Calculated properties

Formula & Space group & Case & Theory & Result & experiment \\
\hline
MoN & P6$_{3}$/mmc & - & r2SCAN & volume 10.0 Å³ per atom & MoN (P63mc): volume 10.01 Å³/atom (diffraction) \\
Ba$_{2}$FeNbO$_{6}$ & P4/mmm & - & PBE & formation energy -2.50 eV per atom & - \\
AgYOS & Pmm2 & - & GW (G0W0 from PBE) & computed band gap 1.35 eV & - \\
Li$_{6}$Hf$_{2}$O$_{7}$ & C2/c & (001)-plane biaxial strain: +1.5% & PBE & volume 10.6 Å³ per atom & - \\
TiNbRh4 & F-43m & - & PBEsol & formation energy -0.26 eV per atom & - \\
Nb$_{5}$CN$_{4}$ & P-6m2 & at 3 gigapascals & PBE & density of states within about 0.2 eV of the Fermi level 0.288 states/eV per atom & - \\
ordered Ge$_{1.5}$Si$_{1.5}$N$_{4}$ & C2 & - & PET-OMat-S (machine-learned potential) & lowest optical phonon at the zone centre (negative if imaginary) 180.1 cm⁻¹ & - \\
MoMnCo21B6 & F-43m & - & PBE & largest spin moment on one atom 2.820 μB & - \\
Co$_{5}$CuSn$_{2}$ & Pmm2 & - & PET-OMat-S (machine-learned potential) & formation energy 0.09 eV per atom & - \\
Ti2Fe4SnC & P4/mmm & - & PET-OMat-S (machine-learned potential) & volume 11.9 Å³ per atom & - \\
alpha-Si$_{3}$N$_{4}$ & - & (0001) biaxial strain, ε$_{∥}$ = +1%, ε$_{⊥}$ = 0 & PET-MAD-S 1.6 (machine-learned potential) & energy relative to the unstrained cell 3.466 meV/atom; mean in-plane stress, positive in tension 5.220 GPa & - \\
TiTa$_{3}$Co$_{8}$ & P-4m2 & (001)-plane biaxial strain: -2% & EAM (force field) & energy relative to the unstrained cell 8.204 meV/atom; mean in-plane stress, positive in tension -5.169 GPa & - \\